{"formula": "GaBP₂", "sg": "No. 8", "xc": "PBEsol", "compression modulus [GPa]": 115}
{"formula": "LuCoBN", "sg": "P4/nmm", "xc": "PBEsol", "compression modulus [GPa]": 221}
{"formula": "LuRuZn₂", "sg": "No. 139", "xc": "PBEsol", "compression modulus [GPa]": 130}
{"formula": "Zn₂CdHgS₄", "sg": "No. 111", "xc": "PET-OMat-S (machine-learned potential)", "compression modulus [GPa]": 59}
{"formula": "CoSi", "sg": "No. 12", "xc": "r2SCAN", "compression modulus [GPa]": 201, "experiment": "CoSi (P213): bulk modulus 207 GPa"}
{"formula": "Gd₃TiO", "sg": "No. 115", "xc": "PBEsol", "remark": "doubtful", "compression modulus [GPa]": 76}
{"formula": "MgAgBi", "sg": "P4/nmm", "xc": "PET-MAD-S 1.6 (machine-learned potential)", "compression modulus [GPa]": 50}
{"formula": "YTeH", "sg": "No. 187", "xc": "PBEsol", "compression modulus [GPa]": 77}
{"formula": "Sc₆BCSn₂", "sg": "No. 225", "xc": "PET-OMAD-S (machine-learned potential)", "compression modulus [GPa]": 94}
{"formula": "ScPdSi", "sg": "No. 187", "xc": "PET-OMAD-S (machine-learned potential)", "compression modulus [GPa]": 126}
{"formula": "In₂Ga₂As₃Sb", "sg": "No. 38", "xc": "PBEsol", "compression modulus [GPa]": 56}
{"formula": "Mg₂CdZnS₄", "sg": "No. 111", "xc": "PBEsol", "compression modulus [GPa]": 64}
{"formula": "Sr₂AuCu", "sg": "No. 225", "xc": "AM05", "compression modulus [GPa]": 37}
{"formula": "In₂Ga₃AlP₆", "sg": "No. 156", "xc": "GFN1-xTB (tight binding)", "compression modulus [GPa]": 71}
{"formula": "ordered ScW₀.₅Mo₀.₅", "sg": "No. 99", "xc": "PBEsol", "compression modulus [GPa]": 103}
{"formula": "Cd₂MgS₂Te", "sg": "No. 156", "xc": "PBEsol+D3", "compression modulus [GPa]": 54}
{"formula": "WPtCd", "sg": "No. 129", "xc": "r2SCAN", "compression modulus [GPa]": 158}
{"formula": "BaVNiP₂", "sg": "No. 119", "xc": "SevenNet-0 (machine-learned potential)", "compression modulus [GPa]": 85}
{"formula": "ordered MgBr₀.₅I₁.₅", "sg": "No. 6", "xc": "LDA", "compression modulus [GPa]": 19}
{"formula": "BaAl₂S₄", "sg": "No. 97", "xc": "MACE-MPA-0+D3(BJ) (machine-learned potential)", "compression modulus [GPa]": 44}
{"formula": "VWCu₂", "sg": "No. 65", "xc": "SevenNet-0 (machine-learned potential)", "compression modulus [GPa]": 183}
{"formula": "Be₂HgZn₃O₆", "sg": "No. 156", "xc": "PBEsol", "compression modulus [GPa]": 145}
{"formula": "Ba₃ZnO", "sg": "No. 221", "xc": "SevenNet-0 (machine-learned potential)", "compression modulus [GPa]": 39}
{"formula": "Ti4GeC2P", "sg": "P-6m2", "xc": "PET-OMAD-S (machine-learned potential)", "compression modulus [GPa]": 167}
{"formula": "Ta₂NbPt₃Al₆", "sg": "No. 65", "xc": "PBEsol", "compression modulus [GPa]": 180}
{"formula": "Sr₂Lu₂Cu₂Se₃S₃", "sg": "No. 8", "xc": "PET-OMAD-S (machine-learned potential)", "compression modulus [GPa]": 55}
{"formula": "AuRhS₂", "sg": "No. 166", "xc": "PBEsol", "compression modulus [GPa]": 121}
{"formula": "Hg₂Ge₂P₃As", "sg": "No. 5", "xc": "r2SCAN", "compression modulus [GPa]": 70}
{"formula": "ScGaAl₂N₄", "sg": "No. 156", "xc": "PBEsol", "compression modulus [GPa]": 179}
{"formula": "Ba₂La₂O₂S₃", "sg": "No. 12", "xc": "PBEsol", "remark": "doubtful: it relaxed to a cell whose proportions differ from the given one's by over 8%", "compression modulus [GPa]": 43}
{"formula": "CsRbBr4", "sg": "C2/m", "xc": "PET-OMat-S+D3(BJ) (machine-learned potential)", "compression modulus [GPa]": 11}
{"formula": "WIr₂Ni", "sg": "No. 123", "xc": "PBEsol", "compression modulus [GPa]": 338}